Simulation summary

Compound, Symmetry, System, measured, Functional, Remark, Result
ClO3F, R3m, -, -, r2SCAN+rVV10, -, volume 15.7 Å³ per atom
CuMg5Sn11TaO30, Cm, -, -, HSE06, -, computed band gap 0.53 eV
Na2Ca2MgCo2Si2, I4mm, -, -, r2SCAN+rVV10, -, volume 22.8 Å³ per atom
DyGaO3, Ia-3, -, -, r2SCAN, -, density 7.62 g/cm³; energy above competing phases 29 meV/atom
LaNi3Ge3, P4/nmm, "(105) surface, no spin", -, r2SCAN, -, work function 4.21 eV
Mo2NiPt3, Pmmn, -, -, r2SCAN, -, net magnetic moment 0.00 μB per atom
Pt2RhGe, Cmcm, -, -, r2SCAN, -, density 14.87 g/cm³; cohesive energy 5.49 eV/atom; states at Fermi level 0.582 per eV per atom
Pd3Pt5Au4, Pmmm, -, -, r2SCAN, the magnetic order is undecided, net magnetic moment 0.09 μB per atom
Zn3W3O8, P63mc, -, -, r2SCAN, -, volume 13.1 Å³ per atom
TiMoAl2Si2, Amm2, -, -, r2SCAN, -, mean energy of a set of vacancies 1.48 eV
Y8Bi7Te9, Pmm2, -, -, r2SCAN+rVV10, -, volume 29.4 Å³ per atom
R-Nb2O5, C2/m, -, volume 14.64 Å³/atom (diffraction), HSE06, -, volume 13.9 Å³ per atom
ScNiAl, Imma, -, -, "r2SCAN, from the Fermi surface", -, mean plasma frequency 4.22 eV
Ca3CdZnAs2S2, P21/m, -, -, a fit to the RPA's screening (on r2SCAN's bands), -, inverse range of the screening 1.24 Å⁻¹
RbSiF5, Cm, -, -, r2SCAN+rVV10, -, formation energy -3.40 eV per atom
(0001) Li2Ti7N8 surface, P-3m1, -, -, r2SCAN, -, surface energy 0.25 J/m²
U5Ge3, I4/mcm, -, U5Ge3 (P63/mcm): volume 23.05 Å³/atom (diffraction), PBEsol, -, volume 19.9 Å³ per atom
BaTa2O3(PO4)2, R32, -, -, r2SCAN, -, net magnetic moment 0.00 μB per atom
(010) Cu11O3 surface, Cmme, -, -, r2SCAN, -, adsorption energy of H by r2SCAN -1.88 eV; adsorption energy of O by r2SCAN 0.35 eV; adsorption energy of H less that of O by r2SCAN -2.24 eV
AlSeF7, P-1, -, -, r2SCAN+rVV10, -, net magnetic moment 0.00 μB per atom
LiAlS2, P-4m2, -, -, r2SCAN+rVV10, -, volume 19.3 Å³ per atom
W3Te2S4, C2, -, -, an optimally tuned hybrid with spin-orbit coupling, -, computed band gap 1.16 eV
(310) Ca2Cu2Al surface, Immm, -, -, r2SCAN, -, surface energy 0.90 J/m²
Zr5Sb3O, P63/mcm, -, -, r2SCAN, -, net magnetic moment 0.00 μB per atom
Ca3Dy2O6, C2/m, -, -, r2SCAN, -, density 5.48 g/cm³; energy above competing phases 94 meV/atom
Rb2BaAu4, R-3m, -, -, r2SCAN, -, formation energy -0.52 eV per atom
Ti8N7, Fm-3m, -, -, r2SCAN, -, shear modulus 153 GPa; Young's modulus 385 GPa
Cu11ZnGa4, Cm, -, -, r2SCAN, -, bulk modulus 144 GPa
(301) skutterudite NiP3 surface, -, no spin, -, r2SCAN, -, work function 5.12 eV
NaSiO(OH)3, P63, -, -, HSE06, -, computed least direct gap 7.16 eV
HgCrMo6Si14N28, P-6, -, -, r2SCAN, -, net magnetic moment 0.00 μB per atom
Nb16Co16GaGe15, I-43m, -, -, r2SCAN, -, net magnetic moment 0.00 μB per atom